Calculations on orthorhombic Pt2Fe5Pd (Imm2) with SevenNet-0 (machine-learned potential) (remark: without LO-TO splitting) yield a highest zone-center phonon of 310 cm⁻¹. With SevenNet-0 (machine-learned potential), we obtain for tetragonal Sc5Bi4Se (I4/mmm) (remark: without LO-TO splitting) a highest zone-center phonon of 232 cm⁻¹. With TM, we obtain for Ba2SrRuS6 (R-3) (remark: doubtful: it includes the strain energy of another functional's geometry) a formation energy of -1.2 eV per atom. With r2SCANh, we obtain for monoclinic Sn3SSe5 (Cm) a calculated smallest direct gap of 1.481 eV. Experimentally, Sn3SSe5 (alloy, P-3m1) has an optical gap of 1.41 eV (300 K, piezoreflectance). With GGA-PBEsol, we obtain for monoclinic Sc4GeSe3 (P2/c) (-3% biaxial strain in the (001) plane, other dimensions held) a density of states within about 0.4 eV of the Fermi level of 0.376 states/eV per atom, an energy relative to the unstrained cell of 24.08 meV/atom and a mean in-plane stress, positive in tension of -6.687 GPa. With r2SCAN-L, we obtain for rhombohedral Sc4RhNi2Zn (R-3m) (remark: doubtful: it includes the strain energy of another functional's geometry) a formation energy of -0.6 eV per atom. Calculations on trigonal RbNaPb2P2 (P3m1) with r2SCAN+SOC yield a volume of 30 Å³ per atom. With GGA-PBEsol, we obtain for ZrFe2Sb (P63/mmc) (remark: not the ground state) a magnetic moment of 0.5 μB per atom. With optPBE-vdW, we obtain for Sr2ZrPd3Sb4 (P-4m2) a bulk modulus of 71 GPa. With rev-vdW-DF2, we obtain for monoclinic Ga4SeS3 (Pm) an energy relative to the Cm order of -0.072 meV/atom. Calculations on orthorhombic CTe2 (Pbcn) (+1.2% biaxial strain in the (001) plane) with r²SCAN yield a calculated smallest direct gap of 1.293 eV. With r²SCAN, we obtain for tetragonal MnHgCoF6 (P4_2nm) a calculated gap between filled and empty bands at the mesh's k-points, which can be wider than the band gap (0 if under 0.1 eV) of 0.66 eV. Calculations on cubic Au3Sn (Fm-3m) with r²SCAN yield a volume of 19 Å³ per atom. With r²SCAN, we obtain for FeSeO (P21/c) (+1.2% biaxial strain in the (100) plane) a volume of 12 Å³ per atom. With HSE, we obtain for CaTa2O6 (P4/mmm) a calculated smallest direct gap of 4.231 eV, a shear modulus (Hill average) of 103.1 GPa, a Young's modulus (Hill average) of 268.1 GPa, an elastic constant C11 of 469.7 GPa, an elastic constant C12 of 65.38 GPa and an elastic constant C13 of 115.9 GPa. With EAM (force field), we obtain for tetragonal MgPd5Al2 (I4/mmm) (remark: doubtful: it relaxed to a cell whose proportions differ from the given one's by over 8%) a lowest optical phonon at the zone centre (negative if imaginary) of 79.62 cm⁻¹. Calculations on monoclinic Ag4Au5Zn (P2/m) with PET-MAD-S 1.6 (machine-learned potential) yield a volume of 17 Å³ per atom. With DFT-LDA, we obtain for rhombohedral Hf2MoS6 (R-3) (at 2 GPa) a spin polarisation near the Fermi level of 21.76 % and a largest spin moment on one atom of 0.608 μB. Calculations on monoclinic TiSn2S2Te2Se2 (C2/m) (-3% biaxial strain in the (100) plane) with DFT-LDA yield a density of states within about 0.2 eV of the Fermi level of 0.345 states/eV per atom. With r²SCAN, we obtain for tetragonal Ca2Zn5Al2 (P4/mmm) (on the lattice of Ca2Ag5Al2) (remark: doubtful) a density of states within about 0.2 eV of the Fermi level of 0.378 states/eV per atom. With PET-OMat-S (machine-learned potential), we obtain for trigonal SnCd3STe3 (P3m1) a lowest optical phonon at the zone centre (negative if imaginary) of 23.85 cm⁻¹. Calculations on orthorhombic WIrCo2 (Cmcm) (+1.6% biaxial strain in the (010) plane, other dimensions held) with GGA-PBEsol yield a mean distance to the nearest neighbour of 2.538 Å, a shortest distance from W to its first shell of neighbours of 2.536 Å and a longest distance from W to its first shell of neighbours of 2.688 Å. Calculations on rhombohedral La4RhAu2In (R-3m) with mTASK yield a density of states within about 0.2 eV of the Fermi level of 0.486 states/eV per atom. With r²SCAN, we obtain for Zr2Cr2CN3 (Imm2) (on the lattice of Zr2Mo2CN3) a density of states within about 0.2 eV of the Fermi level of 0.432 states/eV per atom, a spin polarisation near the Fermi level of 43.02 % and a largest spin moment on one atom of 1.698 μB.